{"formula": "Al2CS", "sg": "I-42d, No. 122", "case": "(110) surface plane, 7.1 Å film", "xc": "HISS", "computed VBM–CBM gap [eV]": 2.7}
{"formula": "HfZrSeO5", "sg": "Pm, No. 6", "xc": "PBE0", "computed VBM–CBM gap [eV]": 2.6}
{"formula": "Ca2SnS4", "sg": "Pbam", "xc": "TPSSh", "computed VBM–CBM gap [eV]": 1.6, "measured": "Ca2SnS4 (orthorhombic): band gap = 2.32 eV"}
{"formula": "GaAl2AsSb2", "sg": "I-4m2, No. 119", "xc": "r2SCAN meta-GGA", "computed VBM–CBM gap [eV]": 0.8}
{"formula": "HfTiN", "sg": "C2/m, No. 12", "case": "(001) surface plane, 14.5 Å film", "xc": "HSE06 hybrid DFT", "computed VBM–CBM gap [eV]": 0.0}
{"formula": "Ti2GeO6", "sg": "P42/mnm", "case": "(001) surface, 17.6 Å film", "xc": "TASK", "computed VBM–CBM gap [eV]": 2.3}
{"formula": "Mo2Sb3", "sg": "C2/m, No. 12", "xc": "DFT-LDA", "computed VBM–CBM gap [eV]": 0.0}
{"formula": "MoRh2Al", "sg": "P4/mmm, No. 123", "case": "(110) surface plane, 9.9 Å film", "xc": "v2-sregTM", "computed VBM–CBM gap [eV]": 0.0}
{"formula": "Lu2SiGeO7", "sg": "Cm, No. 8", "xc": "HSE06 hybrid DFT", "computed VBM–CBM gap [eV]": 6.1}
{"formula": "SrTa2O6", "sg": "P-31m", "xc": "vdW-DF3-opt1", "computed VBM–CBM gap [eV]": 4.3, "measured": "SrTa2O6 (Pnma): band gap = 4.4 eV (powder, diffuse-reflection absorption spectroscopy)"}
{"formula": "Mg3RuPd2Sn3", "sg": "P-62m, No. 189", "xc": "HISS", "computed VBM–CBM gap [eV]": 0.0}
{"formula": "BeO", "sg": "F-43m", "case": "(110) surface, 8.1 Å film", "xc": "GGA-PBEsol", "computed VBM–CBM gap [eV]": 5.8, "measured": "bulk BeO (wurtzite, P63mc): band gap = 10.6 eV"}